Computed values

ZrN (No. 194), under biaxial strain of -0.5% in the (11-20) plane / r2SCAN / volume per atom 12.0 A^3/atom; vs measured: unstrained ZrN (Fm-3m): volume = 11.99 Å³/atom (diffraction)
Ta3SbO10 (Pm), +1.5% uniaxial strain along [010] / PBE / first-shell Sb bond distance (max.) 2.159 angstrom / mean transverse strain ε_trans -0.077 %
wurtzite ZnO (P63mc) / PBEsol / minimum optical phonon frequency ω_min at the Γ point (imaginary modes negative) 87.45 cm⁻¹
ordered Mg0.25Zn0.75O (No. 25), under biaxial strain of -2% in the (001) plane / HSE06@PBE / theoretical min. direct gap 2.999 eV; vs measured: Mg0.25Zn0.75O (alloy, P63mc): band gap = 3.83 eV (film, optical absorption)
VNbS4 (No. 10) / PBEsol / net magnetic moment μ 0.16 μB/atom
ordered ZnS0.5Se0.5 (No. 115), -1.2% [001] uniaxial strain / PBE (remark: without LO-TO splitting) / ω_max(Γ) 271 cm⁻¹
MnFe3PdNi3 (No. 99), +1% [110] uniaxial strain / PET-OMat-S (machine-learned potential) / volume per atom 12.2 A^3/atom
Ce2RuAlO6 (No. 87) / MACE-MPA-0 (machine-learned potential) / volume per atom 11.6 A^3/atom
Si4CSn3 (No. 6), +1% [010] uniaxial strain / PBEsol / theoretical band-gap energy 0.00 eV
BaSr2Ru3O9 (No. 123) / PBE / net magnetic moment μ 0.38 μB/atom
Rb4SnO4 (No. 2) / r2SCAN (remark: doubtful: it includes the strain energy of another functional's geometry) / formation energy from the elements -1.62 eV atom⁻¹
KAlHf2O6 (No. 225) / MACE-MPA-0 (machine-learned potential) / longitudinal sound velocity v_l (polycrystalline) 6.157 km s⁻¹ / isotropic aggregate V_S 3.293 km s⁻¹ / θ_D^el 453.6 K
ordered Hf0.5Zr0.5O2 (No. 7), +2.4% [010] uniaxial strain / GW (G₀W₀@PBE) / theoretical min. direct gap 5.807 eV
Zn3SSe2 (No. 156) / LDA / harmonic mean of the directional hole effective masses 0.247 m0
Mn3O4 (Fdd2) / LAK / net magnetic moment μ 0.00 μB/atom; vs measured: Mn3O4 (spinel): saturation moment per atom = 0.264 μB
Sn3Pb2Si (P3m1) / MACE-MPA-0 (machine-learned potential) / bulk modulus B 36 GPa
HgMg2S2Se (No. 156) / PET-OMat-S (machine-learned potential) / Voigt–Reuss–Hill shear modulus 16.73 GPa / modulus of elasticity (Hill average) 45.14 GPa / single-crystal elastic constant C11 77.84 GPa / single-crystal elastic constant C12 38.93 GPa / single-crystal elastic constant C13 33.30 GPa / single-crystal elastic constant C33 81.17 GPa
antifluorite K2Se / revPBE / theoretical min. direct gap 2.457 eV
Re3V3Pt2 (P-6m2) / PET-OMat-S (machine-learned potential) / single-crystal elastic constant C44 48.66 GPa
ScTaPb2 (Amm2) / r2SCAN / N(E) within ~0.4 eV of E_F 0.646 states/eV per atom
ordered W0.5Mo0.5Te2, isolated sheet, both in-plane lattice constants changed by -0.8% / PBE / minimum optical phonon frequency ω_min at the Γ point (imaginary modes negative) 73.23 cm⁻¹
HfSTe (No. 160) / PBE+D3(BJ) / density 7.296 g/cm^3 / average nearest-neighbor distance ⟨d_NN⟩ 2.646 angstrom / a-axis lattice constant 3.741 angstrom / c-axis lattice parameter 19.05 angstrom / mean bond length between the Hf site and its 3 nearest neighbours 2.527 angstrom
Hf3ZrNb2N6 (P3m1), -1.2% biaxial strain in the (0001) plane / r2SCAN / out-of-plane strain ε_⊥ for the (0001) orientation 1.205 %
AgCu2Sn (Pmn21), +0.5% biaxial strain in the (001) plane / PBEsol (remark: doubtful) / strain energy 0.313 meV atom⁻¹
MoSb2 (No. 58), (001) biaxial strain, ε_∥ = +1.6%, ε_⊥ = 0 / PBEsol / average nearest-neighbor distance ⟨d_NN⟩ 2.713 angstrom / smallest first-neighbour distance of antimony 2.713 angstrom
CuGaAl (No. 69), under biaxial strain of +3% in the (001) plane / PBEsol / out-of-plane strain ε_⊥ for the (001) orientation -2.614 %
c-Si, pressure: 1.5 GPa / GFN1-xTB (tight binding) / Poisson's ratio (Voigt–Reuss–Hill average) 0.284 / longitudinal sound velocity v_l (polycrystalline) 8.544 km s⁻¹ / isotropic aggregate V_S 4.694 km s⁻¹ / θ_D^el 559.2 K; vs measured: Si (Fd-3m) at ambient pressure: longitudinal speed of sound = 8.97 km/s; Si (cubic, Fd-3m) at ambient pressure: Poisson's ratio = 0.28, transverse speed of sound = 5.344 km/s (0 K); Si (diamond, Fd-3m) at ambient pressure: Debye temperature = 645 K (300 K)
Li2InSb (P4/mmm), +1.6% biaxial strain in the (001) plane / PET-OMat-S (machine-learned potential) / strain energy 2.060 meV atom⁻¹ / ⟨σ_∥⟩ (tension positive) 0.786 GPa
AlCl3 (No. 12), under biaxial strain of +1% in the (001) plane / revPBE+D3(BJ) / theoretical band-gap energy 5.10 eV
TiMo3Ge8 (Pm), -3% uniaxial strain along [100] / PBEsol / first-shell Mo bond distance (max.) 2.897 angstrom / mean transverse strain ε_trans 0.807 %
Ba2LaAl3O9 (P-3m1) / PET-OMat-S (machine-learned potential) (remark: without LO-TO splitting) / ω_max(Γ) 630 cm⁻¹
PbAs2S4 (No. 62), pressure: 4 GPa / PBE / first-shell S bond distance (max.) 2.513 angstrom / ΔV/V_0 -11.35 %